| Crystal | Space group | Theory | V/N [Å3/atom] | experiment |
|---|---|---|---|---|
| AuCuZn4 | C2/m | PET-OMat-S (machine-learned potential) | 14.7 | - |
| Al2O3 | P63/mmc | HSE06 | 9.0 | Al2O3 (R-3c): volume 8.49 Å³/atom (298 K, diffraction) |